Simulation summary

PBE+D3(BJ) gives In8Te2Se3S3 (No. 6) (+1% biaxial strain in the (001) plane) (remark: doubtful: the gap is so narrow that the bands may be inverted) an average electron effective mass of 0.07 m_0.
DFT-PBEsol gives Sn4Ge3 (C2/m) a density of states within about 0.2 eV of the Fermi energy of 0.470 states/eV per atom.
In the lab, HgI (I4/mmm) shows a volume of 34.92 Å³/atom (150 K, diffraction). r²SCAN+D3(BJ) predicts that HgI (No. 221) has a volume per atom of 30.3 A^3/atom.
PBEsol+D3(BJ) gives ZnGePAs (No. 156) (on the lattice of ZnPbPAs) a computed energy band gap of 0.00 eV.
MACE-MPA-0 (machine-learned potential) gives Al3PAsBi (No. 44) (remark: without LO-TO splitting) an ω_max(Γ) of 384 1/cm.
DFT (LDA) gives In5GaN6 (No. 156) a formation energy from the elements of -0.24 eV/atom.
PBE+D3(BJ) predicts that ZrSSe (P-3m1) has a D_calc of 4.859 g/cm3, a ⟨d_NN⟩ of 2.621 Å, a lattice parameter along the a axis of 3.683 Å and an average distance from the Zr site to its 6 nearest neighbors of 2.621 Å.
HSE06@PBE gives Cd5S4Se (No. 8) a computed energy band gap of 1.80 eV.
PET-MAD-S 1.6 (machine-learned potential) gives PtPdF8 (C2) a lowest optical phonon frequency at Γ (imaginary shown as negative) of 60.50 1/cm.
Experiment gives unstrained NiTiO3 (R-3) a volume of 10.11 Å³/atom (diffraction). DFT-PBE gives ilmenite-type NiTiO3 (+1.2% uniaxial strain along [1-100]) a volume per atom of 10.3 A^3/atom.
DFT-PBE predicts that wurtzite AlN (+2.4% uniaxial strain along [11-20]) has a strain averaged over the two transverse directions of -0.603 %.
r²SCAN+D3(BJ) predicts that LaB6 (No. 221) (at 5 GPa) has a density of states within about 0.2 eV of the Fermi energy of 0.116 states/eV per atom.
DFT-PBE predicts that Ta4WVC6 (No. 156) has a volume per atom of 10.8 A^3/atom.
DFT-PBEsol predicts that In2Ga2AlN5 (No. 44) (-1% biaxial strain in the (001) plane) has a volume per atom of 12.6 A^3/atom.
AM05 predicts that MnSn3Te4 (No. 221) has a largest local magnetic moment (spin contribution) of 4.281 Bohr magnetons.
DFT-PBEsol gives Mn3AlC (No. 221) (at 10 GPa) a computed energy band gap of 0.00 eV.